When CuAl4 [P-6m2] is calculated with GGA-PBEsol, the theoretical band gap is 0.00 eV. When NbTiMoS6 [P3m1] is calculated with MS-B86bl, the density of states within about 0.2 eV of the Fermi level is 0.411 states/eV per atom. When Ba3Ti2S7 [I4/mmm] (P = 0.5 GPa) is calculated with PET-OMAD-S (machine-learned potential) (remark: without LO-TO splitting), the highest zone-center phonon is 334 cm⁻¹. We ran HSE06+BSE on KLi2VO4 [I-42m] (P = 2.5 GPa) and found that its binding energy of the lowest direct exciton is 2.467 eV, its energy of the lowest bright exciton is 3.570 eV and its refractive index at 589 nm with excitons is 1.927. We ran r²SCAN on Sn6SiC [P3m1] (+0.75% biaxial strain in the (0001) plane) and found that its lattice constant a is 4.312 Å, its lattice constant c is 14.23 Å, its density is 5.451 g/cm³, its mean distance to the nearest neighbour is 2.531 Å, its shortest distance from C to its first shell of neighbours is 2.188 Å and its longest distance from C to its first shell of neighbours is 2.188 Å. When Ti3SiN2 [P6_3/mmc] is calculated with PET-MAD-S 1.6 (machine-learned potential), the elastic constant C44 is 161.7 GPa, the Poisson's ratio (Hill average) is 0.237, the longitudinal speed of sound in a polycrystal is 8.555 km/s, the transverse speed of sound in a polycrystal is 5.021 km/s and the elastic Debye temperature is 736.5 K. We ran r2SCAN+rVV10 on Mg3Pt6CoNi2 [C2/m] and found that its density of states within about 0.4 eV of the Fermi level is 0.558 states/eV per atom, its spin polarisation near the Fermi level is -40.73 %, its largest spin moment on one atom is 2.281 μB and its energy of mixing from MgPt2Ni and MgPt2Co in the Cmmm structure is -7.480 meV/atom. We ran HSE on Ti4CuHg3 [I4/mmm] and found that its magnetic moment is 0.58 μB per atom. We ran PBEsol+D3 on Ca2SnO4 [Pbam] and found that its theoretical band gap is 2.69 eV. When it is measured, the band gap is 5.05 eV. We ran r²SCAN on Cu3Ni [Pm-3m] and found that its bulk modulus is 178 GPa. We ran GGA-PBEsol on Ti6AuAs2 [P-62m] (remark: without LO-TO splitting) and found that its highest zone-center phonon is 313 cm⁻¹. We ran PET-OMAD-S (machine-learned potential) on marcasite-type ruthenium diantimonide and found that its formation energy is -0.25 eV per atom. In experiments on it, the formation enthalpy is -50.39 kJ/mol, or -0.1741 eV/atom (powder, high-temperature direct synthesis calorimetry).